Calculated properties

In4AlSb5 (Imm2) was studied in DFT (PBEsol) (remark: doubtful), where its Debye characteristic temperature from elastic data equals 200.5 K. FePtNi2 (Pmma) (+1.2% [100] uniaxial strain) was studied in DFT (PBEsol), where its mean atomic volume equals 12.0 A^3/atom. Within PET-OMAD-S (machine-learned potential), Ti3Nb3Al2C4 (P3m1) (+0.5% isotropic strain within the (0001) plane) is found to have a mean atomic volume of 12.9 A^3/atom. Within PBE+D3(BJ), ZrS2 (P-3m1) is found to have a theoretical lowest direct bandgap of 1.417 eV. PbZnSSe (R3m) was studied in rev-vdW-DF2, where its mean atomic volume equals 27.8 A^3/atom. B6N5As (R32) (under 3 GPa pressure) was studied in GFN1-xTB (tight binding), where its mean atomic volume equals 9.0 A^3/atom. Within PW91, K2CdSe2O6 (R-3m) is found to have a theoretical band gap of 3.79 eV. When it is measured, the band gap is 4.77 eV (powder, UV-vis diffuse reflectance). Within DFT (PBEsol), face-centered cubic Ti is found to have a stiffness matrix element C44 of 59.45 GPa, a Voigt-Reuss-Hill Poisson ratio ν_VRH of 0.352, a speed of sound (longitudinal, polycrystalline) of 5.865 km/s, a transverse elastic wave velocity in the polycrystal of 2.803 km/s and a Debye characteristic temperature from elastic data of 367.7 K. Experiment gives Ti (P63/mmc) a Poisson's ratio of 0.34 (>99% pure), a longitudinal speed of sound of 6.004 km/s (polycrystal, 298 K, ultrasonic) and a transverse speed of sound of 3.12 km/s (commercially pure). Experiment gives Ti (α, A3, P63/mmc) a Debye temperature of 415 K. Within AM05, Zn3CdSn2O8 (Pm) is found to have an electron effective mass m* of 0.16 mₑ. YAlO3 (Imma) was studied in DFT (PBEsol), where its directionally averaged hole effective mass (harmonic mean) equals 0.984 mₑ, its polycrystalline shear modulus in the Voigt-Reuss-Hill approximation equals 104.2 GPa, its polycrystalline Young's modulus (Hill) equals 266.4 GPa, its Voigt-Reuss-Hill Poisson ratio ν_VRH equals 0.278 and its speed of sound (longitudinal, polycrystalline) equals 7.925 km/s. Measurements on YAlO3 (perovskite structure, Pnma) find a longitudinal speed of sound of 8.12 km/s (polycrystal). Within MACE-MPA-0 (machine-learned potential), Ba2PSbO6 (Fm-3m) is found to have a wavenumber of the lowest-lying optical phonon at the Brillouin zone centre (negative if imaginary) of -190.8 1/cm. Within PET-OMat-S (machine-learned potential), Cd2BiCl (R-3m) is found to have a stiffness matrix element C11 of 19.48 GPa, a stiffness matrix element C12 of 39.09 GPa, a stiffness matrix element C13 of 28.16 GPa, a stiffness matrix element C33 of 46.00 GPa and a stiffness matrix element C44 of -2.05 GPa.